First-principles data

orthorhombic TiWCu2Rh2 (Imm2) was studied in PBEsol, where its formation energy equals -0.02 eV/atom.
C6H10N2O4 (Ibam) (at 1.5 GPa) was studied in r2SCAN+D3(BJ), where its volume equals 7.4 Å³/atom. In the lab, C6H10N2O4 (Ibam) at ambient pressure shows a volume of 8.17 Å³/atom (293 K, diffraction).